DFT results

DFT-PBEsol predicts that the (001) surface plane of La1 Mg2 Ni1 [Cmcm, no. 63] (8.2 Å thin film) has a mean distance to the closest neighbouring atom of 2.718 angstrom, a height difference between the highest and lowest nuclei in the film of 7.160 angstrom and a shortest interatomic distance d_min of 2.646 angstrom.
In the lab, ZrO2 (P21/c) shows a band gap of 5.5 eV. DFT-PBE gives monoclinic zirconia [P2_1/c, no. 14] a computed VBM–CBM gap of 3.66 eV.
revPBE gives a (10-10) film of silica (~7 Å thick, outermost O replaced by Se) an E_vac − E_CBM of 4.56 eV.
hybrid DFT (HSE06) predicts that AlNbO4 [Cmmm] has a computed VBM–CBM gap of 2.87 eV.
DFT-PBEsol gives Br_S (4-fold site) in covellite copper(II) sulfide [P6_3/mmc, no. 194] (5.56% Br-doped) an electronic density of states near the Fermi level (within about 0.4 eV) of 0.384 states/eV per atom.
r²SCAN+rVV10 predicts that Ga_Pb in β-lead(II) oxide (substitution level 1/16) has a total spin moment ms of the cell of 1 Bohr magnetons.
PBEsol0 predicts that As1 Cr1 K1 S7 Sb1 [P1, no. 1] has a maximum local spin moment of 2.910 Bohr magnetons.
DFT-PBEsol gives ordered ZnIn0.5Ga1.5Te4 [C2, no. 5] a mean nearest-neighbour (NN) distance of indium for a coordination number of 4 of 2.793 angstrom and a mean nearest-neighbour (NN) distance of gallium for a coordination number of 4 of 2.642 angstrom.
DFT (LDA) gives the (100) surface plane of Mg1 Te3 Zn2 [Imm2, no. 44] (10.9 Å thin film) an E_vac − E_CBM of 3.73 eV.
DFT-PBE predicts that the (010) surface plane of B2 Co1 Fe1 [Pmc2_1, no. 26] (11.8 Å thin film) has a surface energy per unit area of 2.97 J m⁻².
DFT-PBE gives Te_I in wurtzite copper(I) iodide (substitution level 1/18) a substitutional energy of 0.55 eV.
LAK gives the (001) surface plane of lithium aluminate [P4_12_12, no. 92] (9.4 Å thin film) an ionization potential of 6.68 eV.
DFT-PBEsol gives Bi_Sn in C1 Si1 Sn2 [P-4m2, no. 115] (substitution level 1/16) a substitutional energy of 1.08 eV.
PET-OMAD-S (machine-learned potential) predicts that ordered Mg0.5Zn0.5 [Pmma, no. 51] (remark: doubtful: the cell and its end members may not have kept one structure) has an alloy formation energy referenced to the P63/mmc phases of magnesium and zinc of -76.09 meV atom⁻¹.
DFT (LDA) gives Ta_i^{0} in La1 O8 Ta2 Y1 [P2, no. 3] (simulation box of 24 atoms) (remark: doubtful: the moment doesn't fit the electron count, so bands are partly filled on this k-mesh) a total spin moment ms of the cell of 0.768 Bohr magnetons and a maximum local spin moment of 0.147 Bohr magnetons.
MACE-MPA-0 (machine-learned potential) predicts that ordered InP0.5Sb0.5 [R-3m, no. 166] has a G_VRH of 21.92 GPa, a Young's modulus E in the Hill approximation of 58.03 GPa, an elastic modulus C11 of 86.12 GPa, an elastic modulus C12 of 41.40 GPa, an elastic modulus C13 of 42.73 GPa and an elastic modulus C33 of 69.80 GPa.
DFT (LDA) gives B3 Ga1 P4 [P-43m, no. 215] a computed VBM–CBM gap of 0.33 eV.
DFT-PBE gives the (110) surface plane of mercury telluride [F-43m, no. 216] (11.5 Å thin film) (remark: doubtful: it includes the strain energy of another functional's geometry) a surface energy per unit area of 0.11 J m⁻².
EAM (force field) predicts that Co4Al3Fe [Im-3m] has a bulk modulus B of 158 GPa.
DFT-PBE predicts that the (11-20) surface of WP [P-6m2] (11.3 Å film) has an electronic density of states near the Fermi level (within about 0.2 eV) of 0.556 states/eV per atom.
DFT-PBE predicts that the (010) surface plane of C6 Ge2 Si1 Sn3 [Cm, no. 8] (10.2 Å thin film) has an ionization potential of 5.04 eV.
DFT-PBEsol gives Cu_W^{0} in Al5 Cu1 Mo1 W1 [P4/mmm, no. 123] (32-atom cell, chemical potentials of the pure elements) a formation enthalpy of 0.59 eV.
DFT-PBE gives V_Ge^{0} (site 8 of 13) in ordered Sn0.0625Ge0.8125Si0.125 [P3m1, no. 156] (64-atom cell, chemical potentials of the pure elements) (remark: doubtful) a formation enthalpy of 0.99 eV.
DFT (LDA) predicts that Cu_Ru^{0} in Al4 Cu1 Ru1 [R-3m, no. 166] (simulation box of 24 atoms) has an electronic density of states near the Fermi level (within about 0.4 eV) of 0.382 states/eV per atom.